Computed values

Formula & Symmetry & Case & Functional & Result & lab value \\
\hline
strontium tungstate (SrWO₄) & P2/c, no. 13 & - & HSE06 & calculated smallest direct gap 5.009 eV & - \\
HfAg₂LiNaS₄ & P4̄2m, no. 111 & -1% biaxial strain in the (001) plane & GW (G0W0 from r²SCAN) & calculated smallest direct gap 3.809 eV & - \\
tin dioxide (SnO₂) & P2₁, no. 4 & - & LDA & calculated smallest direct gap 2.188 eV & SnO2 (rutile, P42/mnm): band gap = 3.7 eV \\
PbCd₄S₅ & R3m, no. 160 & - & r²SCAN+rVV10 & calculated smallest direct gap 1.646 eV & - \\
ZnPb₂SSe₂ & P3m1, no. 156 & - & PBEsol & calculated smallest direct gap 1.119 eV & - \\
Be2CdZn3Te6 & P3m1 & +4.5% shear strain between [1-100] and [11-20] & DD-PBE0+SOC & calculated smallest direct gap 1.767 eV & - \\
Sc5YN6 & P2/m & - & r²SCAN0 & calculated smallest direct gap 1.876 eV & - \\
Zn₃MgNa₂Rb₂As₄ & Fmm2, no. 42 & at 4.5 GPa & HSE06 & calculated smallest direct gap 1.307 eV & - \\
ZnCaO₂ & P4̄m2, no. 115 & - & PBEsol0+SOC & calculated smallest direct gap 4.105 eV & - \\
Al₄SiC₄ & P6₃mc, no. 186 & - & PBEsol & calculated smallest direct gap 1.707 eV & smallest direct gap = 3.2 eV (hexagonal wurtzite-type Al4SiC4, phase modulated spectroscopic ellipsometry) \\
Ga₂Tl₂S₃Te & P3m1, no. 156 & - & GW (G0W0 from PBE) & calculated smallest direct gap 0.415 eV & - \\
VNO₅ & P4/nmm, no. 129 & - & MN12-SX & calculated smallest direct gap 3.574 eV & - \\
CaLiAs & P4/nmm, no. 129 & - & mBEEF & calculated smallest direct gap 1.736 eV & - \\
InNaK₂I₄ & P2/m, no. 10 & +1.5% uniaxial strain along [010] & HISS+SOC & calculated smallest direct gap 3.645 eV & - \\
CdBeGeS₃O & P1, no. 1 & - & DD-RSH-CAM & calculated smallest direct gap 3.714 eV & - \\
GePb₂Te₃ & P3̄m1, no. 164 & at 4 GPa & PBEsol & calculated smallest direct gap 0.384 eV & - \\
sodium zinc arsenate (NaZnAsO₄) & I4̄, no. 82 & +1% uniaxial strain along [100] & PBEsol & calculated smallest direct gap 3.227 eV & - \\
LiClF₂ & P6₃/mmc, no. 194 & - & HSE06 & calculated smallest direct gap 3.645 eV & - \\
CuAu-ordered GaAlN2 & P-4m2 & +3.38% shear strain between [100] and [001] & mTASK & calculated smallest direct gap 3.989 eV & - \\
K₅YBa₂S₆ & C2/m, no. 12 & - & HSE06 & calculated smallest direct gap 2.171 eV & - \\
Ga₄PAs₃ & Pm, no. 6 & - & r²SCAN0 & calculated smallest direct gap 2.437 eV & Ga4PAs3 (alloy, F-43m): band gap = 1.72 eV (film, photoluminescence) \\
InGaAlP3 & Cc & - & HSE06 & calculated smallest direct gap 2.605 eV & - \\
CdMgK₂P₂ & P4̄m2, no. 115 & on the lattice of K2MgCdAs2 & GW (G0W0 from r²SCAN) & calculated smallest direct gap 1.679 eV & - \\
GaAlBaSe₄ & Ama2, no. 40 & +1.5% uniaxial strain along [001] & HSE06 & calculated smallest direct gap 3.502 eV & - \\
10H-zinc sulfide & P6₃mc, no. 186 & - & r²SCAN+D3(BJ)-ATM & calculated smallest direct gap 2.769 eV & ZnS (F-43m): band gap = 3.7 eV (295 K, optical transmission) \\
AlPdTiLi & F4̄3m, no. 216 & - & vdW-DF-cx & calculated smallest direct gap 1.191 eV & - \\
wurtzite CdTe & P63mc & +1% uniaxial strain along [0001] & HSE06 & calculated smallest direct gap 1.496 eV; energy relative to the unstrained cell 0.602 meV/atom; uniaxial stress, positive in tension 0.546 GPa & CdTe (P63mc): band gap = 1.47 eV (film, UV-Vis absorption) \\
Pb₄MgSe₂Te₃ & R3m, no. 160 & - & HSE06 & calculated smallest direct gap 1.504 eV & - \\
MgZn5O6 & P-3m1 & at 6 GPa & vdW-DF-cx & calculated smallest direct gap 1.578 eV & - \\
Ga₃NAs₂ & I4̄m2, no. 119 & - & HSE06 & calculated smallest direct gap 0.248 eV & - \\
AlGa₄P₄Sb & Imm2, no. 44 & -3% biaxial strain in the (001) plane & rSCAN & calculated smallest direct gap 0.995 eV & - \\
calcium pyroantimonate (Ca₂Sb₂O₇) & C2/m, no. 12 & - & HISS & calculated smallest direct gap 5.531 eV & - \\